PbBiO2Br (space group I4mm) was studied in DFT (r2SCAN), where its volume equals 20.8 Å³/atom.

AuBO3 (space group C2/m) was studied in DFT (r2SCAN), where its volume equals 12.7 Å³/atom.

KPd3Bi4 (space group P-3m1) was studied in r²SCAN+rVV10, where its highest plasma frequency of any direction equals 4.76 eV and its difference between the highest and the lowest plasma frequency equals 2.93 eV.

Within hybrid DFT (HSE06), Li2CoO3 (space group C2/m) is found to have a formation energy of -1.59 eV/atom.

Within DFT (PBEsol), PbLa2SeS3 (space group Pnma) is found to have a magnetic moment of 0.00 μB/atom.

Within hybrid DFT (HSE06), CaBeI4 (space group Pmn2_1) is found to have a computed least direct gap of 4.29 eV.

Within HSE06 with spin-orbit coupling, CsBiTa2O7 (space group Pmc21) is found to have a band gap with spin-orbit coupling in HSE06 of 4.58 eV, a spin splitting at the valence edge in HSE06 of 0.000 meV, a spin splitting at the conduction edge in HSE06 of 0.000 meV, a valley splitting of the valence edge in HSE06 of 0.000 meV and an excess of the least direct gap over the band gap with spin-orbit coupling in HSE06 of 0.00 eV.

Within optB86b-vdW, Ge2Sb2Se3S2 (space group P-3m1) is found to have a computed band gap of 0.52 eV.

Within DFT (r2SCAN), CsSb(BO3)2 (space group R-3c) is found to have a formation energy of -2.20 eV/atom.

Ca4Pt3 (space group P4/mmm) was studied in DFT (r2SCAN), where its width of the hyperbolic range of photon energy equals 0.00 eV, its chroma C* equals 19, its lightness L* equals 87, its redness a* equals -6, its yellowness b* equals 18 and its least plasma energy over polarisations equals 2.38 eV.

Pb2ZrSn4F16 (space group C2/c) was studied in r²SCAN+rVV10, where its volume equals 15.9 Å³/atom.

Be2Os(CN)6 (space group Immm) was studied in r²SCAN+rVV10, where its static dielectric constant equals 4.3.

Within hybrid DFT (HSE06), Li3BiF6 (space group Fm-3m) is found to have a formation energy of -2.58 eV/atom.

Within linear response in r²SCAN, rock-salt LaO (space group Fm-3m) is found to have an electron-phonon coupling λ in r2SCAN of 1.12. Experiment gives it an electron–phonon coupling constant of 0.68 (polycrystal, by McMillan's formula, McMillan equation).

Li3CoF5 (space group P2_1) was studied in hybrid DFT (HSE06), where its largest atomic moment equals 2.65 μB, its magnetisation equals 0.00 T and its lead of parallel spins over the best other order equals -1 meV per magnetic atom.

Within DFT (PBE), Y2Zr2Te5 (space group P-3m1) is found to have a volume of 30.0 Å³/atom.

Within r²SCAN+rVV10, CrS2 (space group P4_2/mnm) is found to have a formation energy of -0.69 eV/atom.

Zn2GeSiAs4 (space group P222_1) (start: r²SCAN) was studied in G0W0@r²SCAN, where its least direct gap by G0W0 from r2SCAN equals 1.57 eV and its excess of the least direct gap over the band gap by G0W0 from r2SCAN equals 0.00 eV.

Within HSE06 with spin-orbit coupling, ThBiAs (space group P4/nmm) is found to have a band gap by HSE06 with spin-orbit coupling of 0.00 eV and a topological band gap by HSE06 of 0.00 eV.

SrCd2P2 (space group P-3m1) was studied in DFT (r2SCAN), where its electron effective mass equals 0.18 m_e.

Within DFT (r2SCAN), NiAs-type MgTe (space group P6_3/mmc) (without spin polarization) is found to have a computed band gap of 1.40 eV. Measurements on MgTe (phase not stated) find a band gap of 3.49 eV.

Within r²SCAN+rVV10, CsHgSO4 (space group C2/m) is found to have a magnetic moment of 0.00 μB/atom.

NaBi2Cl3 (space group P6/mmm) was studied in DFT (r2SCAN), where its density equals 5.56 g/cm³, its energy above competing phases equals 253 meV/atom, its cohesive energy equals 2.56 eV/atom and its states at Fermi level equals 0.22 per eV per atom.

Pb2CuIn3Se7 (space group Cm) was studied in DFT (r2SCAN), where its density equals 6.86 g/cm³, its energy above competing phases equals 62 meV/atom and its cohesive energy equals 3.23 eV/atom.